First-principles data

Ga₃P₂Sb [I4̄m2], (001)-plane biaxial strain: +2.4% / PET-OMat-S (machine-learned potential) / average volume per atom: 24.3 Å³/atom
SnTi₃ [Pm3̄m], +1% uniaxial strain parallel to [111] / vdW-DF-cx (remark: without LO-TO splitting) / highest phonon wavenumber at q = 0 (without LO–TO splitting): 249 1/cm
RhTiGe [P6̄2m] / LDA / DOS within ~0.2 eV of E_F: 0.960 states/eV per atom
Te₂As₂S [R3̄m], at 2 GPa / r2SCAN+D3(BJ) (remark: without LO-TO splitting) / highest phonon wavenumber at q = 0 (without LO–TO splitting): 238 1/cm
GaBiO₃ [Cm] / r2SCAN / static dielectric constant: 35.7
MgCN2 [C2/m] / PET-OMAD-S (machine-learned potential) / average volume per atom: 10.8 Å³/atom
HgSiSe [Pmn2₁] / PBEsol (remark: without LO-TO splitting) / highest phonon wavenumber at q = 0 (without LO–TO splitting): 275 1/cm
GaBP₂ [R3m] / r2SCAN (remark: without LO-TO splitting) / highest phonon wavenumber at q = 0 (without LO–TO splitting): 730 1/cm
Ru₃W [Pm3̄m] / AM05 / softest optical mode frequency at q = 0 (negative if unstable): 124.8 1/cm
BiSbV₂O₈ [P2], (100)-plane biaxial strain: +4.5% / r2SCAN (remark: without LO-TO splitting) / highest phonon wavenumber at q = 0 (without LO–TO splitting): 904 1/cm
fluorite-type Sn₂Pt / PBEsol / average volume per atom: 22.4 Å³/atom [measured: volume = 22.25 Å³/atom (diffraction)]
Ni₂Y₂Si [Immm] / vdW-DF2 (remark: doubtful: it includes the strain energy of another functional's geometry) / E_f: -0.57 eV atom⁻¹
GeSi₁₀C [P3m1], (112̄0)-plane biaxial strain: +1.5% / GFN1-xTB (tight binding) / energy relative to the unstrained structure: 1.017 meV/atom / mean biaxial stress (tension positive): 0.863 GPa
In₂ScGaN₄ [C2/m] / r2SCAN / average nearest-neighbor distance at the 6-coordinate Ga site: 2.191 angstrom
RuLuCsH₆ [F4̄3m] / r2SCAN / CBM effective mass: 1.37 m_0
SnZr₆Si [Pm3̄] / MS-B86bl / average volume per atom: 21.2 Å³/atom
Al₂GaIn₃Sb₆ [P3m1] / SCAN0 / theoretical bandgap energy: 1.06 eV
Zn₂BeS₃ [Imm2] / PBEsol / hole eff. mass (directional harmonic avg.): 0.454 m_0 / G_VRH: 42.54 GPa / E_VRH: 109.2 GPa / polycrystalline Poisson's ratio ν (Hill average): 0.284 / polycrystalline longitudinal sound velocity: 6.125 km/s
PtB2O4 [C2/c] / PBEsol / softest optical mode frequency at q = 0 (negative if unstable): 102.2 1/cm
Ga₂Al₃PAs₄ [Imm2] / PET-OMat-S (machine-learned potential) / Debye characteristic temperature from elastic data: 371.8 K
Hg₇Se₅Te₂ [R3m] / Stillinger-Weber (force field) (remark: without LO-TO splitting) / highest phonon wavenumber at q = 0 (without LO–TO splitting): 212 1/cm
CuCo₂Ti₃ [P3̄m1] / PBEsol / polycrystalline shear wave velocity: 2.634 km/s / Debye characteristic temperature from elastic data: 375.5 K
AlCs₂F₅ [P4/mmm] / PBEsol / C13: 19.23 GPa / C33: 81.64 GPa / C44: 17.48 GPa / polycrystalline Poisson's ratio ν (Hill average): 0.260 / polycrystalline longitudinal sound velocity: 3.570 km/s / polycrystalline shear wave velocity: 2.034 km/s
ZnNa₂SiSe₂S₂ [C2] / PBEsol / E_f: -0.88 eV atom⁻¹